- hexagonal SnSiC2 (space group #186), sheared by +3% between the [1-100] and [0001] axes: GW (G₀W₀@PBE) theoretical direct band gap 2.833 eV
- cubic Rb2PtI6 (space group #225): PET-MAD-S 1.6+D3(BJ) (machine-learned potential) softest optical mode frequency at q = 0 (negative if unstable) 12.33 cm-1
- PbP, 2D slab: rev-vdW-DF2 electron affinity χ 4.90 eV
- monoclinic Ga3SeS2 (space group #12): r2SCAN+rVV10 directionally averaged hole effective mass (harmonic mean) 0.363 m0
- InGaSeTe, 2D slab, in-plane strain: -1.2%, biaxial: DFT (PBEsol) mean nearest-neighbor separation 2.609 Å, thickness d from the bottommost to the topmost atom 5.251 Å, minimum first-shell coordination distance d_min of In 2.600 Å, maximum first-shell bond length around indium 2.772 Å
- trigonal GeSi3 (space group #156): DFT (r2SCAN) (remark: without LO-TO splitting) maximum zone-center phonon frequency (no LO-TO splitting) 499 cm-1; vs experiment: Si0.75Ge0.25 (diamond-type random alloy, Fd-3m): highest zone-centre phonon 502 cm⁻¹ (film, 300 K, Raman scattering)
- hexagonal MnBi (space group #194): DFT (PBEsol) magnetization M 1.70 μB per atom; vs experiment: saturation moment per atom 1.92 μB (NiAs type, low-temperature phase)
- WO3 (space group Pm-3m): AM05 softest optical mode frequency at q = 0 (negative if unstable) -279.5 cm-1
- GaTe, sheet, +1.5% uniaxial strain in its plane, at right angles to a shortest lattice vector: HSE06@PBE theoretical direct band gap 2.180 eV
- monoclinic Si8C7Ge (space group #6), +1.5% [001] uniaxial strain: DFT (PBE) a 7.627 Å, lattice parameter b 3.144 Å, cell length c 7.783 Å, calculated density 3.398 g cm⁻³, mean nearest-neighbor separation 1.928 Å, minimum first-shell coordination distance d_min of C 1.873 Å
- TiSe2, 2D slab, in-plane strain: +1.5%, biaxial: vdW-DF-cx softest optical mode frequency at q = 0 (negative if unstable) 102.7 cm-1
- cubic TaCd3 (space group #221), +0.5% (001) biaxial strain: DFT (r2SCAN) calculated density 11.05 g cm⁻³, mean nearest-neighbor separation 3.014 Å, minimum first-shell coordination distance d_min of Cd 3.014 Å, maximum first-shell bond length around cadmium 3.030 Å, strain perpendicular to the (001) plane -0.551 %
- rhombohedral Na2ClBr (space group #166): revPBE theoretical direct band gap 4.818 eV
- monoclinic Pb4S2SeTe (space group #12): DFT (r2SCAN) ΔHf -0.62 eV/atom
- NiAs-type NiTe (space group P63/mmc): DFT (PBEsol) calculated density 8.739 g cm⁻³, mean nearest-neighbor separation 2.612 Å, a 3.972 Å, cell length c 5.182 Å, mean bond length between the Te site and its 6 nearest neighbours 2.634 Å; vs experiment: density 8.37 g/cm³ (NiAs type, X-ray density, X-ray powder diffraction), a = 3.95 Å (NiAs type, composition may deviate from nominal)
- WMo3S4Se4 (space group P3m1), +3% uniaxial strain along [11-20], other dimensions held: PBE+D3(BJ) mean nearest-neighbor separation 2.454 Å, minimum first-shell coordination distance d_min of Mo 2.403 Å, maximum first-shell bond length around molybdenum 2.539 Å